Experimentally, MgF2 (P42/mnm) has a C33 of 204.7 GPa (sellaite, single crystal) and a C44 of 56.64 GPa (single crystal, 300 K). Calculations on rutile MgF2 (P42/mnm) with PBEsol yield a c$_{33}$ of 201.2 GPa and a c$_{44}$ of 53.41 GPa.
Calculations on hcp elemental potassium with PBE yield a c$_{33}$ of 7.01 GPa and a c$_{44}$ of 1.00 GPa.
With r²SCAN, we obtain for indium scandium aluminum nitride (InSc$_2$AlN$_4$) (#115) a c$_{33}$ of 178.0 GPa, a c$_{44}$ of 71.85 GPa, a Poisson's ratio (Voigt–Reuss–Hill average) of 0.348, a longitudinal wave speed c$_L$ in a polycrystal of 7.227 km/s, a speed of sound (shear waves, polycrystal) of 3.488 km/s and an elastic Debye temperature θ$_D$ of 488.1 K.
Calculations on intermetallic TiMoRh$_3$Co$_3$ (#99) with PBEsol yield a c$_{33}$ of 412.5 GPa, a c$_{44}$ of 193.0 GPa, a Poisson's ratio (Voigt–Reuss–Hill average) of 0.260, a longitudinal wave speed c$_L$ in a polycrystal of 6.754 km/s, a speed of sound (shear waves, polycrystal) of 3.846 km/s and an elastic Debye temperature θ$_D$ of 549.0 K.
With rVV10, we obtain for CaAlSiH (P3m1) a c$_{33}$ of 62.30 GPa, a c$_{44}$ of 34.36 GPa, a Poisson's ratio (Voigt–Reuss–Hill average) of 0.213, a longitudinal wave speed c$_L$ in a polycrystal of 6.803 km/s, a speed of sound (shear waves, polycrystal) of 4.106 km/s and an elastic Debye temperature θ$_D$ of 519.5 K.
Calculations on copper indium gallium oxide (Cu$_2$InGaO$_4$) (#164) with r²SCAN yield a c$_{33}$ of 427.5 GPa, a c$_{44}$ of 24.39 GPa, a Poisson's ratio (Voigt–Reuss–Hill average) of 0.361, a longitudinal wave speed c$_L$ in a polycrystal of 5.812 km/s, a speed of sound (shear waves, polycrystal) of 2.712 km/s and an elastic Debye temperature θ$_D$ of 394.1 K.
Calculations on WMoO$_2$S$_2$ (#187) with PBE+D3(BJ) yield a c$_{33}$ of 60.41 GPa and a c$_{44}$ of 10.88 GPa.
Calculations on NbSi$_3$CGe$_3$ (#160) with GFN1-xTB (tight binding) yield a c$_{33}$ of 142.1 GPa, a c$_{44}$ of 26.27 GPa, a Poisson's ratio (Voigt–Reuss–Hill average) of 0.344, a longitudinal wave speed c$_L$ in a polycrystal of 3.775 km/s, a speed of sound (shear waves, polycrystal) of 1.840 km/s and an elastic Debye temperature θ$_D$ of 231.4 K.
Calculations on strontium gallium phosphide (SrGa$_2$P$_2$) (#194) with r²SCAN yield a c$_{33}$ of 138.4 GPa, a c$_{44}$ of 51.74 GPa, a Poisson's ratio (Voigt–Reuss–Hill average) of 0.190, a longitudinal wave speed c$_L$ in a polycrystal of 5.710 km/s, a speed of sound (shear waves, polycrystal) of 3.532 km/s and an elastic Debye temperature θ$_D$ of 411.4 K.
With LDA, we obtain for lithium bismuthate (#167) a c$_{33}$ of 157.0 GPa, a c$_{44}$ of 74.95 GPa, a Poisson's ratio (Voigt–Reuss–Hill average) of 0.280, a longitudinal wave speed c$_L$ in a polycrystal of 5.188 km/s, a speed of sound (shear waves, polycrystal) of 2.868 km/s and an elastic Debye temperature θ$_D$ of 416.7 K.
Measurements on CdS (P63mc) find a C33 of 93.8 GPa (wurtzite, 300 K), a C44 of 15.04 GPa (wurtzite), a Poisson's ratio of 0.38 (hexagonal, 293 K, polycrystal average from single-crystal data), a longitudinal speed of sound of 4.25 km/s (single crystal, low temperature, resonant Brillouin scattering), a transverse speed of sound of 1.8 km/s (300 K) and a Debye temperature of 216 K (calorimetric, low-temperature limit, T = 0; Mn impurity present). With PBEsol, we obtain for wurtzite CdS (P63mc) a c$_{33}$ of 96.37 GPa, a c$_{44}$ of 15.18 GPa, a Poisson's ratio (Voigt–Reuss–Hill average) of 0.371, a longitudinal wave speed c$_L$ in a polycrystal of 4.190 km/s, a speed of sound (shear waves, polycrystal) of 1.895 km/s and an elastic Debye temperature θ$_D$ of 218.7 K.
Calculations on intermetallic TiWAl$_6$ (#123) with PBE yield a c$_{33}$ of 262.2 GPa, a c$_{44}$ of 99.47 GPa, a Poisson's ratio (Voigt–Reuss–Hill average) of 0.203, a longitudinal wave speed c$_L$ in a polycrystal of 6.862 km/s, a speed of sound (shear waves, polycrystal) of 4.189 km/s and an elastic Debye temperature θ$_D$ of 553.1 K.
In the lab, GaN (P63mc) shows a C33 of 398 GPa (wurtzite), a C44 of 105 GPa (wurtzite, single crystal, bulk), a Poisson's ratio of 0.23 (wurtzite), a microindentation hardness of 12 GPa (300 K), a longitudinal speed of sound of 8 km/s (wurtzite) and a transverse speed of sound of 4.44 km/s (from the single-crystal elastic constants). Calculations on wurtzite gallium mononitride (#186) with optB88-vdW yield a c$_{33}$ of 354.5 GPa, a c$_{44}$ of 86.95 GPa, a Poisson's ratio (Voigt–Reuss–Hill average) of 0.251, an empirically predicted hardness H$_V$ of 15.31 GPa, a longitudinal wave speed c$_L$ in a polycrystal of 7.226 km/s and a speed of sound (shear waves, polycrystal) of 4.165 km/s.
With PBEsol, we obtain for hexagonal trilithium antimonide (#194) a c$_{33}$ of 76.52 GPa and a c$_{44}$ of 16.35 GPa.
With LDA, we obtain for ZrSSe (#156) a c$_{33}$ of 48.88 GPa and a c$_{44}$ of 13.41 GPa.
With PBEsol, we obtain for ZrTi2N2O (I4mm) a c$_{33}$ of 522.8 GPa, a c$_{44}$ of 95.23 GPa, a Poisson's ratio (Voigt–Reuss–Hill average) of 0.271, a longitudinal wave speed c$_L$ in a polycrystal of 8.409 km/s, a speed of sound (shear waves, polycrystal) of 4.713 km/s and an elastic Debye temperature θ$_D$ of 717.4 K.